{"formula": "WN2 (tungsten dinitride)", "sg": "Fm-3m", "xc": "DFT-PBEsol", "atomic volume [Å3/atom]": 9.7, "measured": "WN2 (R-3m): volume 13.18 Å³/atom (diffraction)"}
{"formula": "BaSrTaNbO6", "sg": "F-43m", "xc": "mBEEF", "power reflection coefficient at 589 nm [%]": 44.48, "refractive index at a wavelength of 589 nm": 0.339, "absorption index k at 589 nm": 0.806, "refractive index at a wavelength of 193 nm": 2.405, "absorption index k at 193 nm": 1.201}
{"formula": "CaMg5As4", "sg": "P-3m1", "xc": "PBEsol+D3(BJ)", "electron effective mass m* [m_e]": 0.33}
{"formula": "CsMgBi", "sg": "P4/nmm", "xc": "DFT-PBEsol", "remark": "doubtful", "ε(0)": 15.1}
{"formula": "CrB2 (chromium diboride)", "sg": "R-3m", "case": "(11-20) facet, thickness t = 4.3 Å", "xc": "DFT-PBEsol", "theoretical E_gap [eV]": 0.00, "measured": "bulk CrB2 (P6/mmm): band gap 0 eV (a metal, no gap)"}
{"formula": "La2ScAlO6", "sg": "P21/c", "case": "Sr substituting for Sc, 1 in 4", "xc": "PET-OMat-S (machine-learned potential)", "energy of substitution [eV]": 5.12}
{"formula": "TaNbW2Se8", "sg": "P3m1", "case": "molybdenum-for-tungsten substitution (site 2 of 2), 1/8 substitution", "xc": "MACE-MPA-0 (machine-learned potential)", "remark": "doubtful: it includes the strain energy of another functional's geometry", "energy of substitution [eV]": -0.26}
{"formula": "KInBr3", "sg": "P-3", "case": "Rb substituting for K (9-fold site), 1 in 8", "xc": "DFT-HSE06", "cell length a [angstrom]": 8.704, "lattice parameter c [angstrom]": 11.05, "mean dopant–neighbour distance over the 9 closest atoms [angstrom]": 3.655, "relative change in mean atomic volume [%]": 0.841}
{"formula": "Ta2AgAl3", "sg": "P6_3/mmc", "xc": "DFT-PBEsol", "remark": "without LO-TO splitting", "ω_max(Γ) [1/cm]": 527}
{"formula": "TaNb3Ni4", "sg": "I4mm", "xc": "DFT-r2SCAN", "transverse sound velocity vt of the polycrystalline aggregate [km s⁻¹]": 2.675, "Debye temperature from elastic wave velocities [K]": 368.3}
{"formula": "TaSi4C5", "sg": "P3m1", "case": "bismuth-for-tantalum substitution, 1/4 substitution", "xc": "r2SCAN-L", "remark": "doubtful: it includes the strain energy of another functional's geometry", "energy of substitution [eV]": 4.22}
{"formula": "PdF2", "sg": "Pa-3", "case": "In substituting for Pd, 1 in 8", "xc": "DFT-r2SCAN", "remark": "doubtful", "energy of substitution [eV]": -4.40}
{"formula": "ScTi2Co3", "sg": "P4/mmm", "xc": "DFT-PBEsol", "electronic DOS in a window of about ±0.4 eV centered on the Fermi energy [states/eV per atom]": 0.981, "DOS spin polarization near EF [%]": 0.08, "largest local magnetic moment (spin contribution) [μ_B]": 0.255}
{"formula": "Y5CN4", "sg": "R-3m", "case": "neutral yttrium vacancy (site 2 of 3), 30-site supercell, all Δμ = 0 relative to the elemental phases", "xc": "DFT-PBEsol", "ΔEf [eV]": 8.12}
{"formula": "La3PAs2", "sg": "Immm", "case": "(001) facet, thickness t = 6.4 Å", "xc": "DFT-r2SCAN", "mean nearest-neighbour distance [angstrom]": 3.007, "slab thickness between the outermost nuclei [angstrom]": 4.313, "shortest interatomic distance [angstrom]": 2.951}
{"formula": "ScZr2N3", "sg": "P-3m1", "case": "(10-10) surface, 11.1 Å film", "xc": "DFT-HSE06", "electron work function [eV]": 4.05}
{"formula": "BaScCuTe3", "sg": "P21/m", "case": "(010) surface, 8.5 Å film", "xc": "r2SCAN+D3(BJ)-ATM+SOC", "remark": "doubtful: it includes the strain energy of another functional's geometry", "specific surface energy [J/m2]": 0.56}
{"formula": "HfTiN2", "sg": "P6_3/mmc", "case": "neutral hafnium vacancy, 32 atoms/cell", "xc": "DFT-r2SCAN", "electronic DOS in a window of about ±0.4 eV centered on the Fermi energy [states/eV per atom]": 0.309}
{"formula": "D022 WNi3", "case": "neutral nickel vacancy (site 1 of 2), 36 atoms/cell", "xc": "r2SCAN+rVV10", "electronic DOS in a window of about ±0.4 eV centered on the Fermi energy [states/eV per atom]": 0.648}
{"formula": "TiMo2TaSe8", "sg": "Pmm2", "case": "Sb substituting for Mo (site 2 of 2), 1 in 8", "xc": "DFT-HSE06", "remark": "doubtful: it includes the strain energy of another functional's geometry", "energy of substitution [eV]": 2.65}
{"formula": "RbK2IrH6", "sg": "Fm-3m", "case": "neutral rubidium-on-potassium antisite defect, 30 atoms/cell", "xc": "mBJ", "theoretical largest Eg near the Fermi energy [eV]": 4.290, "theoretical highest occupied to lowest unoccupied eigenvalue gap [eV]": 4.290}
{"formula": "Nb4CoIr3", "sg": "Pm", "xc": "DFT-r2SCAN", "density [g/cm^3]": 13.24, "mean nearest-neighbour distance [angstrom]": 2.597, "cell length a [angstrom]": 5.267, "lattice parameter b [angstrom]": 4.410, "lattice parameter c [angstrom]": 5.440, "angle between the a and c axes of the conventional cell [°]": 90.74}
{"formula": "LaCoAs2", "sg": "C2/m", "case": "iron-for-cobalt substitution, 1/8 substitution", "xc": "DFT-r2SCAN", "largest local magnetic moment (spin contribution) [μ_B]": 2.868}
{"formula": "SnSi6CGe6", "sg": "P1", "xc": "AM05", "electronic DOS in a window of about ±0.4 eV centered on the Fermi energy [states/eV per atom]": 0.080}